Task: estimate the vdW-DF-cx result for trigonal Nb2Ti4Ta3 (P-3m1) (remark: doubtful: it includes the strain energy of another functional's geometry).
Answer: formation energy per atom 0.07 eV per atom

Task: estimate the DFT-PBEsol result for Cu2CdSiSe2Te2 (C2).
Answer: theoretical smallest direct gap 0.320 eV

Task: estimate the DFT (r2SCAN) result for AlB2-type CrB2 (P6/mmm).
Answer: density of states N(E) averaged over approximately EF ± 0.2 eV 0.393 states/eV per atom, average vF 3.272 10⁵ m/s, near-EF spin polarization 68.58 % and maximum site-projected spin moment 2.169 μ_B
As measured, it has an ordered moment of 0.5 μB (hexagonal C32 (AlB2-type), single crystal, for Cr, neutron scattering).

Task: estimate the hybrid DFT (HSE06) result for triclinic ordered Cu2Zn0.5Cd0.5SiS2Se2 (P1) (uniaxially strained by +1% along [010], zero transverse strain).
Answer: theoretical smallest direct gap 1.947 eV

Q: What does vdW-DF-cx give for MnTaO4 (P2/c)?
A: The theoretical band gap is 0.00 eV.

Q: What does rev-vdW-DF2 give for TaNb2MoS8 (P-6m2) (+1.5% uniaxial strain along [1-100])?
A: The V/N is 19.2 Å³ per atom.

Q: What does DFT (r2SCAN) give for monoclinic ZnNbVO6 (Cm) (uniaxial strain ∥ [100]: -2%)?
A: The mh* (harmonic average over directions) is 1.454 mₑ, the E(ε) − E(0) is 2.068 meV atom⁻¹ and the uniaxial tensile stress (negative in compression) is -2.650 GPa.

Task: estimate the OFR2 result for orthorhombic La4PtCu2Pd (Pmm2).
Answer: density of states N(E) averaged over approximately EF ± 0.2 eV 0.952 states/eV per atom

Task: estimate the DFT-PBEsol result for Sn6In6P2N (C2/m).
Answer: density of states N(E) averaged over approximately EF ± 0.4 eV 0.400 states/eV per atom

Task: estimate the PBEsol+D3(BJ) result for Föppl-structure LiO.
Answer: effective mass of electrons 0.93 mₑ

Task: estimate the DFT (r2SCAN) result for CoAl2SO8 (Cmmm).
Answer: magnetic moment per atom 0.08 μB per atom

Task: estimate the hybrid DFT (HSE06) result for monoclinic ZnN4H8Cl2 (C2/m).
Answer: formation energy per atom -0.44 eV per atom

Task: estimate the DFT (LDA) result for SnS2O8 (C2/m) (at 2 GPa) (remark: doubtful).
Answer: mh* (harmonic average over directions) 5.284 mₑ

Task: estimate the DFT-PBEsol result for ThSi2-type YSi2 (I41/amd) (+3.6% (001) biaxial strain, out-of-plane dimension fixed).
Answer: density of states N(E) averaged over approximately EF ± 0.2 eV 0.458 states/eV per atom, E(ε) − E(0) 27.38 meV atom⁻¹ and mean biaxial stress (tension positive) 6.043 GPa

Q: What does PET-OMAD-S (machine-learned potential) give for tetragonal Y2InGa2N5 (I4mm) (remark: without LO-TO splitting)?
A: The highest-frequency Γ mode without LO–TO splitting is 761 cm^-1.

Task: estimate the DFT-PBEsol result for Mg4IrPtAl2 (P-6m2) (+2% biaxial strain in the (0001) plane, other dimensions held) (remark: doubtful).
Answer: E(ε) − E(0) 11.71 meV atom⁻¹

Task: estimate the PET-OMat-S (machine-learned potential) result for tetragonal Rh3Ni3Ru2Al8 (P4/mmm) (P4/mmm-type order, 50% pairs of dissimilar atoms).
Answer: formation energy per atom -0.83 eV per atom

Q: What does SevenNet-l3i5 (machine-learned potential) give for Fe6Ga2N (P4/mmm)?
A: The wavenumber of the lowest-lying optical phonon at the Brillouin zone centre (negative if imaginary) is -183.6 cm^-1.

Task: estimate the HSE06+D3(BJ) result for orthorhombic HfSe2 (Pnma).
Answer: V/N 19.4 Å³ per atom

Q: What does DFT-PBEsol give for tetragonal ordered AlZrTe0.5Se0.5 (P4mm)?
A: The density of states N(E) averaged over approximately EF ± 0.2 eV is 0.704 states/eV per atom.

Task: estimate the rigid-ion Morse (force field) result for tetragonal Zn2GeO4 (I-42d).
Answer: V/N 12.0 Å³ per atom
In experiments on Zn2GeO4 (R-3), the volume is 13.41 Å³/atom (diffraction).

Q: What does MS-PBEl give for orthorhombic Sc6IrCo5 (Cmmm) (uniaxial strain ∥ [001]: +4.5%)?
A: The density of states N(E) averaged over approximately EF ± 0.4 eV is 0.425 states/eV per atom and the near-EF spin polarization is 11.04 %.

Q: What does DFT-PBEsol give for tetragonal LaVO4 (I41/amd) (uniaxial strain ∥ [100]: +2%)?
A: The effective mass of electrons is 1.20 mₑ.

Task: estimate the DFT (LDA) result for trigonal Hf7W6O30 (P3).
Answer: theoretical band gap 0.00 eV

Q: What does TASK give for β-Ge3N4 (P63/m) (+1% biaxial strain in the (11-20) plane)?
A: The theoretical smallest direct gap is 3.408 eV.

Q: What does MS0 give for trigonal Li3AcAs2 (P-3m1)?
A: The theoretical band gap is 0.88 eV.

Task: estimate the PET-MAD-S 1.6 (machine-learned potential) result for trigonal VMoSi3C5 (P3m1).
Answer: bulk modulus B0 212 GPa

Task: estimate the PET-OMat-S (machine-learned potential) result for orthorhombic LaY3As4 (Cmmm).
Answer: formation energy per atom -1.54 eV per atom

Q: What does SCAN give for tetragonal ordered Hf0.4Ti0.6N (I4/mmm) (remark: doubtful: it includes the strain energy of another functional's geometry)?
A: The formation energy per atom is -1.95 eV per atom.

Q: What does DFT-PBEsol give for cubic Li2BeSn (F-43m) (remark: without LO-TO splitting)?
A: The highest-frequency Γ mode without LO–TO splitting is 397 cm^-1.

Task: estimate the MACE-MPA-0 (machine-learned potential) result for tetragonal PbZnTe2 (P4/mmm).
Answer: C44 12.91 GPa, ν_VRH 0.311, isotropic aggregate VP 2.957 km/s, transverse elastic wave velocity in the polycrystal 1.550 km/s and Debye temperature from elastic constants 165.2 K

Task: estimate the hybrid DFT (HSE06) result for hexagonal Mg6AgGa2 (P-62m).
Answer: bulk modulus B0 49 GPa